* NaIrSe2 (R3m), on the lattice of NaIrS2: GW (G0W0@r2SCAN) calculated band gap 1.43 eV
* Ru3As7P5 (P1, no. 1), uniaxial [010] strain of +3%: hybrid DFT (HSE06) calculated band gap 1.42 eV
* Sr2HfS4 (I4/mmm, no. 139), constrained to the Ba2HfS4 lattice: hybrid DFT (HSE06) calculated band gap 1.59 eV
* ScPtGa (P-6m2): hybrid DFT (HSE06) calculated band gap 0.00 eV
* SnSiC (P-3m1, no. 164), constrained to the GeSiC lattice: HSE12s calculated band gap 0.00 eV
* Ta2ZrV2N5 (P3m1, no. 156): hybrid DFT (HSE06) calculated band gap 0.00 eV
* molybdenum diarsenide (MoAs2) (C2/m, no. 12), under an applied pressure of 10 GPa: hybrid DFT (HSE06) calculated band gap 0.00 eV [measured: MoAs2 (C2/m) at ambient pressure: band gap = 0 eV (a metal, no gap)]
* chalcopyrite copper indium sulfide (I-42d, no. 122): r2SCAN+D3(BJ)-ATM calculated band gap 0.40 eV [measured: band gap = 1.5 eV (optical absorption and thermoreflectance)]
* Cu2CdSnSSe3 (Cm, no. 8): hybrid DFT (HSE06) calculated band gap 0.81 eV
* FrRbK2OBr2 (I4mm, no. 107), constrained to the FrRbK2OI2 lattice: DSH calculated band gap 4.29 eV
* WO3 (P-421m): r2SCAN+rVV10 calculated band gap 1.63 eV [measured: WO3 (P21/c): band gap = 2.6 eV (n-type)]
* Ti3Ir2Pt (P4/mmm, no. 123), under biaxial strain of +2.4% in the (001) plane, other dimensions fixed: DFT (PBEsol) calculated band gap 0.00 eV
* L12-ordered CoPt3, shear strain of +1.2% between the [110] and [001] directions: hybrid DFT (HSE06) calculated band gap 0.00 eV
* AgAl4 (P-6m2, no. 187): DFT (r2SCAN) calculated band gap 0.00 eV
* RbLiZrF6 (P312), on the lattice of RbLiTiF6: DD-r2SCANH+SOC calculated band gap 13.47 eV
* Li2PdF3Cl (Amm2, no. 38): PBEsol+DMFT calculated band gap 0.00 eV
* YAP (yttrium orthoaluminate), +2.4% [100] uniaxial strain, lateral dimensions fixed: hybrid DFT (HSE06) calculated band gap 7.33 eV
* spinel CdIn2O4 (Fd-3m), +1% uniaxial strain along [001]: MGGAC calculated band gap 1.85 eV
* CsAuF6 (R-3), -1% biaxial strain in the (10-10) plane: SOGGA11-X calculated band gap 7.08 eV
* MoO2I2 (C2/c), at 6 GPa: rVV10 calculated band gap 0.00 eV
* chromium disilicide (CrSi2) (P6_422, no. 181): hybrid DFT (HSE06) calculated band gap 1.41 eV [measured: band gap = 0.35 eV (C40, thermal gap, resistivity and Hall effect)]
* alpha-molybdenum monoboride, ε_biax = +1.6% in the (100) plane: HSE12 calculated band gap 0.00 eV [measured: unstrained MoB (α, I41/amd): band gap = 0 eV (metallic, no gap)]
* HfVSi (P4/nmm, no. 129): DFT (r2SCAN) calculated band gap 0.00 eV
* SrCa2NSb (P4/mmm, no. 123): hybrid DFT (HSE06) calculated band gap 0.94 eV
* FePtNi10 (C2/m, no. 12): PBEsol+DMFT calculated band gap 0.00 eV
* NiAl2 (Pnnm), on the lattice of NiSi2: r2SCAN+rVV10 calculated band gap 0.00 eV
* MgSbO2F (P2_1/m, no. 11), uniaxial [001] strain of -2%: LDA (VWN) calculated band gap 3.33 eV
* Nb2Se5 (C2/c, no. 15): rev-vdW-DF2 calculated band gap 0.00 eV
* ScAgCd2 (Fm-3m, no. 225): hybrid DFT (HSE06) calculated band gap 0.00 eV
* Mg2SnPbS2Se2 (Cm, no. 8), uniaxial [001] strain of +1%: WC calculated band gap 0.97 eV
* 3C-silicon carbide, ε_biax = +3% in the (111) plane: HISS calculated band gap 2.58 eV [measured: unstrained SiC (3C, F-43m): band gap = 2.39 eV]
* bismuth oxysulfide (Bi2O2S) (P-3m1, no. 164), under biaxial strain of +2% in the (0001) plane, other dimensions fixed: DD-r2SCANH calculated band gap 2.35 eV